{"compound": "Be1 Ca1 Cl4", "space_group": "I4_1/a, no. 88", "method": "PBE0", "computed minimum direct band gap [eV]": 7.70, "theoretical density [g/cm^3]": 2.45}
{"compound": "Er1 Na1 Se2", "space_group": "R-3m, no. 166", "method": "hybrid DFT (HSE06)", "remark": "4f levels left out", "computed minimum direct band gap [eV]": 3.74}
{"compound": "Cl3 Fe1 H4 N1", "space_group": "Cm, no. 8", "method": "r2SCAN+rVV10", "computed minimum direct band gap [eV]": 0.55}
{"compound": "LiAl(CO3)2", "space_group": "R-3", "method": "hybrid DFT (HSE06)", "computed minimum direct band gap [eV]": 7.34}
{"compound": "He1 O2 Si1", "space_group": "P3_121, no. 152", "method": "PBE0", "computed minimum direct band gap [eV]": 9.97, "theoretical density [g/cm^3]": 2.56, "ΔE vs. competing phases [meV atom⁻¹]": 130}
{"compound": "F1 K1 Ra1 Se1", "space_group": "P4/nmm, no. 129", "method": "hybrid DFT (HSE06)", "computed minimum direct band gap [eV]": 3.06, "theoretical density [g/cm^3]": 5.17, "ΔE vs. competing phases [meV atom⁻¹]": 108}
{"compound": "scheelite-type sodium rhenate(VII)", "method": "hybrid DFT (HSE06)", "computed minimum direct band gap [eV]": 5.04}
{"compound": "spinel MgSc2Se4", "space_group": "Fd-3m", "method": "hybrid DFT (HSE06)", "computed minimum direct band gap [eV]": 2.03, "measured": "band gap = 2.3 eV (powder, optical absorption)"}
{"compound": "BaB2Se6", "space_group": "Cmce", "method": "HSEsol", "computed minimum direct band gap [eV]": 2.62, "theoretical density [g/cm^3]": 4.75, "ΔE vs. competing phases [meV atom⁻¹]": 5}
{"compound": "Ag3BiI6", "space_group": "C2", "method": "hybrid DFT (HSE06)", "computed minimum direct band gap [eV]": 2.79}
{"compound": "Fe2 O4 Y1", "space_group": "C2/m, no. 12", "method": "r2SCAN+U", "computed minimum direct band gap [eV]": 1.03}
{"compound": "Na2C2O5", "space_group": "Amm2", "method": "hybrid DFT (HSE06)", "computed minimum direct band gap [eV]": 6.23, "theoretical density [g/cm^3]": 2.26}
{"compound": "Ba1 C3 Cu1 N6 Sc1", "space_group": "P6_3, no. 173", "method": "r2SCANh", "computed minimum direct band gap [eV]": 3.10, "theoretical density [g/cm^3]": 3.58, "ΔE vs. competing phases [meV atom⁻¹]": 75}
{"compound": "F1 K1 Ra1 Te1", "space_group": "P4/nmm, no. 129", "method": "hybrid DFT (HSE06)", "computed minimum direct band gap [eV]": 2.84, "theoretical density [g/cm^3]": 5.21, "ΔE vs. competing phases [meV atom⁻¹]": 89}
{"compound": "Ag2 Na1 O4 P1", "space_group": "I-42m, no. 121", "method": "hybrid DFT (HSE06)", "computed minimum direct band gap [eV]": 3.09, "theoretical density [g/cm^3]": 5.09, "ΔE vs. competing phases [meV atom⁻¹]": 26}
{"compound": "Ba1 Cl6 Ra2", "space_group": "P-62m, no. 189", "method": "hybrid DFT (HSE06)", "computed minimum direct band gap [eV]": 5.89}
{"compound": "YBiAl2O6", "space_group": "Pmc21", "method": "hybrid DFT (HSE06)", "computed minimum direct band gap [eV]": 4.81}
{"compound": "Ba4CdS5", "space_group": "I4/m", "method": "hybrid DFT (HSE06)", "computed minimum direct band gap [eV]": 3.01}
{"compound": "Ba1 Ca1 O6 Zr2", "space_group": "R3, no. 146", "method": "hybrid DFT (HSE06)", "computed minimum direct band gap [eV]": 5.52}
{"compound": "CuBS2", "space_group": "Pca21", "method": "r2SCANh", "computed minimum direct band gap [eV]": 2.92, "theoretical density [g/cm^3]": 4.08, "ΔE vs. competing phases [meV atom⁻¹]": -43, "measured": "CuBS2 (I-42d): optical gap = 3.61 eV (at an unstated temperature, by diffuse reflectance, on a powder)"}
{"compound": "Bi2 O6 Te1", "space_group": "R-3, no. 148", "method": "hybrid DFT (HSE06)", "computed minimum direct band gap [eV]": 4.09}
{"compound": "ordered SiSe0.5S1.5", "space_group": "C2, no. 5", "method": "r2SCANh", "computed minimum direct band gap [eV]": 3.96, "theoretical density [g/cm^3]": 2.75, "ΔE vs. competing phases [meV atom⁻¹]": 26}
{"compound": "bismuth sesquioxide (Bi2O3)", "space_group": "Pmn2_1, no. 31", "method": "r2SCAN+rVV10", "computed minimum direct band gap [eV]": 2.87, "measured": "Bi2O3 (β, tetragonal, P-421c): band gap = 2.58 eV"}
{"compound": "orthorhombic TlF", "space_group": "Pbcm", "method": "HSEsol", "computed minimum direct band gap [eV]": 4.01, "theoretical density [g/cm^3]": 8.62, "measured": "density = 8.36 g/cm³ (293 K)"}
{"compound": "In2 Lu4 O9", "space_group": "C2/m, no. 12", "method": "hybrid DFT (HSE06)", "computed minimum direct band gap [eV]": 4.28, "theoretical density [g/cm^3]": 9.35}
{"compound": "iron(IV) fluoride (FeF4)", "space_group": "Cmce, no. 64", "method": "r2SCAN+U", "computed minimum direct band gap [eV]": 1.82}
{"compound": "Be3As2", "space_group": "I-42d", "method": "DFT (r2SCAN)", "computed minimum direct band gap [eV]": 0.95}
{"compound": "Lu1 O8 Ta1 V1 Y1", "space_group": "C2, no. 5", "method": "hybrid DFT (HSE06)", "computed minimum direct band gap [eV]": 4.21}
{"compound": "Rb2MgCl4", "space_group": "I4/mmm", "method": "r2SCAN0", "computed minimum direct band gap [eV]": 7.67, "theoretical density [g/cm^3]": 2.79, "ΔE vs. competing phases [meV atom⁻¹]": -5}
{"compound": "Ba1 Na1 P1", "space_group": "F-43m, no. 216", "method": "r2SCAN+rVV10", "computed minimum direct band gap [eV]": 1.88}
{"compound": "Co2 O6 U1", "space_group": "P-31m, no. 162", "method": "hybrid DFT (HSE06)", "computed minimum direct band gap [eV]": 2.63, "theoretical density [g/cm^3]": 8.19}
{"compound": "Al1 F6 K2 Rb1", "space_group": "Fm-3m, no. 225", "method": "hybrid DFT (HSE06)", "computed minimum direct band gap [eV]": 8.25}